DFT results

Formula	Space group	System	Method	Remark	Result	measured
beta-GaAgO$_{2}$	-	+1.8% [001]/[010] shear strain	hybrid DFT (HSE06)	-	calculated direct gap E$_{g}$,dir 1.931 eV; median photon energy of the optical transitions 9.722 eV; elastic strain energy 0.422 meV per atom; shear stress σ$_{s}$ 0.534 GPa	unstrained GaAgO2 (Pna21): band gap = 2.19 eV (powder)
ordered Hg$_{0.2}$Mg$_{0.4}$Zn$_{0.4}$Se$_{0.2}$Te$_{0.8}$	#8	(010) in-plane biaxial strain of +2%, no out-of-plane cell relaxation	DFT (r2SCAN)	-	calculated direct gap E$_{g}$,dir 0.604 eV	-
Sn$_{2}$ZrHf$_{2}$Se$_{10}$	#164	-	rev-vdW-DF2	-	calculated direct gap E$_{g}$,dir 0.804 eV	-
Ga$_{3}$N$_{2}$P	#155	-	HSE12s	-	calculated direct gap E$_{g}$,dir 3.039 eV	-
Ba$_{2}$AsTaO$_{6}$	#225	-	hybrid DFT (HSE06)	-	calculated direct gap E$_{g}$,dir 3.345 eV; median photon energy of the optical transitions 7.604 eV	-
alpha-cristobalite GeO$_{2}$	-	-1% strain applied along the [100] axis	DFT (r2SCAN)	-	calculated direct gap E$_{g}$,dir 4.076 eV	unstrained GeO2 (rutile, P42/mnm): band gap = 4.6 eV (single crystal, spectroscopic ellipsometry)
Li$_{2}$SiO$_{3}$	#36	-	DFT (LDA)	-	calculated direct gap E$_{g}$,dir 5.598 eV	-
C$_{12}$H$_{4}$N$_{4}$S$_{3}$	#33	at 3 gigapascals	r²SCAN-L	-	calculated direct gap E$_{g}$,dir 1.195 eV	-
Al$_{4}$B$_{2}$N$_{2}$As$_{3}$P	#1	at 5 gigapascals	hybrid DFT (HSE06)	-	calculated direct gap E$_{g}$,dir 0.852 eV; median photon energy of the optical transitions 6.161 eV	-
Hf$_{2}$LaKO$_{6}$	#38	input structure: Amm2 (No. 38)	PBE0@PBE	-	calculated direct gap E$_{g}$,dir 6.375 eV	-
Be4CdSe5	P3m1	-	hybrid DFT (HSE06)	-	calculated direct gap E$_{g}$,dir 1.820 eV; reciprocal of the direction-averaged inverse hole effective mass 0.560 mₑ	-
BeZn2Te2Se	Cm	-	HSE12	-	calculated direct gap E$_{g}$,dir 2.647 eV	-
α-Ga$_{2}$O$_{3}$	#167	-	WC	-	calculated direct gap E$_{g}$,dir 2.939 eV	smallest direct gap = 5.32 eV (corundum)
C$_{2}$H$_{8}$ZnN$_{2}$O$_{4}$Te$_{2}$	#14	at 8 gigapascals	hybrid DFT (HSE06)	-	calculated direct gap E$_{g}$,dir 2.941 eV	-
Mg2BeS2Te	Cmc21	-	CAM-B3LYP	-	calculated direct gap E$_{g}$,dir 6.770 eV	-
ordered LiMg$_{0.5}$Cd$_{0.5}$N	#160	-	mTASK	-	calculated direct gap E$_{g}$,dir 1.556 eV	-
NaCl-type SnTe	-	-0.8% strain applied along the [001] axis	HSE12	-	calculated direct gap E$_{g}$,dir 0.274 eV; elastic strain energy 0.835 meV per atom; axial stress under uniaxial loading (tensile positive) -1.101 GPa	unstrained SnTe (Fm-3m): band gap = 0.18 eV
InScYN$_{3}$	#44	+1.5% strain applied along the [001] axis	hybrid DFT (HSE06)	-	calculated direct gap E$_{g}$,dir 2.587 eV	-
W2MoS6	-	sheet	DFT (r2SCAN)	-	calculated direct gap E$_{g}$,dir 1.740 eV	-
CS$_{2}$	#136	at 2 gigapascals	GW (G0W0 from r²SCAN)	-	calculated direct gap E$_{g}$,dir 4.908 eV	-
Cd4SSe2Te	I-42m	-	SCAN0	-	calculated direct gap E$_{g}$,dir 2.298 eV	-
Al$_{6}$AsP$_{5}$	#8	+2% uniaxial deformation along [001], cell otherwise fixed	DFT-PBEsol	-	calculated direct gap E$_{g}$,dir 1.651 eV	-
Be8CoIrAl2	P-4m2	-0.5% uniaxial strain along [100]	PBEsol0	doubtful: the k-points may have missed a band edge, or a crossing of bands	calculated direct gap E$_{g}$,dir 1.653 eV	-
cubic CaSiO$_{3}$ perovskite	#221	at 6 gigapascals	DFT (LDA)	-	calculated direct gap E$_{g}$,dir 5.899 eV	-